Crystal, Space group, System, Theory, Remark, Result, experiment
PdNiSi2(010) slab, No. 31, d_slab = 5.4 Å, DFT-PBE, -, surface energy 1.73 J/m2, -
wurtzite HgS(10-10) slab, -, d_slab = 10.8 Å, WC, -, surface energy 0.28 J/m2, -
Ti4SiPd(11-20) slab, No. 187, d_slab = 6.7 Å, PET-MAD-S 1.6 (machine-learned potential), -, surface energy 1.89 J/m2, -
InGaZnO4(11-20) slab, No. 160, d_slab = 5.0 Å, PBE+D3(BJ), -, calculated band gap 1.15 eV, "bulk InGaZnO4 (R-3m): band gap = 3.27 eV (powder, optical gap)"
Al2NP, No. 156, -, DFT-PBE, -, volume 15.3 Å³/atom, -
BiSbS3, -, "Sn substituting for Bi in a sheet, 1 in 4", vdW-DF-cx, "doubtful: the moment doesn't fit the electron count, so bands are partly filled on this k-mesh", net spin moment of the cell 0.768 μB; largest spin moment on one atom 0.164 μB, -
GaSe, -, "neutral Ga vacancy defect (VGa) in a sheet, Ga-rich limit, 64-atom supercell", SevenNet-0 (machine-learned potential), -, formation energy 1.99 eV, -
TaMoC2, P-6m2, "(11-20) surface, 4.4 Å film", DFT-PBEsol, -, work function 4.27 eV, -
Ti2CuAl(110) slab, No. 47, d_slab = 7.0 Å, DFT-PBEsol, -, density of states within about 0.2 eV of the Fermi level 1.179 states/eV per atom, -
ZrTi2NbN4(11-20) slab, No. 160, d_slab = 4.6 Å, DFT-r2SCAN, doubtful: it includes the strain energy of another functional's geometry, surface energy 2.78 J/m2, -
Fe3Co2Ni, P-3m1, "Li substituting for Ni, 1 in 6", DFT-PBE, -, density of states within about 0.4 eV of the Fermi level 0.956 states/eV per atom; spin polarisation near the Fermi level -68.64 %; net spin moment of the cell 73.59 μB; largest spin moment on one atom 2.762 μB, -
SiSn(001) slab, No. 51, "d_slab = 6.1 Å, hydrogen termination", DFT-HSE06, -, calculated smallest direct gap 1.777 eV, -
Cs2InAlBr2Cl4, No. 139, -, DFT-PBE, -, calculated band gap 2.62 eV, -
InSbTe3, R3m, "sheet, 1 layer", optB88-vdW, doubtful, electron affinity 4.66 eV, -
WMoC2(11-20) slab, No. 187, d_slab = 7.2 Å, DFT-PBEsol, doubtful, density of states within about 0.2 eV of the Fermi level 0.395 states/eV per atom, -
LiSrTiH6, No. 216, "neutral Li vacancy defect (VLi), 36-site supercell", revPBE, -, net spin moment of the cell 3 μB; largest spin moment on one atom 0.528 μB, -
LiPd(11-20) slab, No. 187, d_slab = 9.6 Å, DFT-PBEsol, -, work function 3.49 eV, -
PtAuSn8, -, "(010) slab, ~12 Å thick, indexed on the ordered crystal's axes, outermost Sn replaced by Ge", DFT-HSE06, -, calculated band gap 0.00 eV, -
hexagonal antiperovskite BiBa3N, -, -, DFT-PBEsol, -, formation energy -0.89 eV/atom, -
MoSeTe, No. 164, "freestanding sheet, 3 layers thick", DFT (LDA), -, cleavage energy 0.23 J/m2, -
CrPtTe2, P-3m1, "(11-20) surface, 6.2 Å film", WC, doubtful, spin polarisation near the Fermi level -9.71 %, -
AlB2-type MgB2, P6/mmm, "(11-20) surface, 6.1 Å film", SevenNet-0 (machine-learned potential), -, surface energy 2.18 J/m2, -
MnIr3Si4, No. 146, -, DFT-PBEsol, -, density of states within about 0.4 eV of the Fermi level 0.467 states/eV per atom; spin polarisation near the Fermi level -39.55 %; largest spin moment on one atom 1.577 μB, -
TiAl, -, "(110) film, about 10 Å thick ({100} on the underlying cubic axes)", LDA+SOC, -, calculated band gap 0.00 eV, -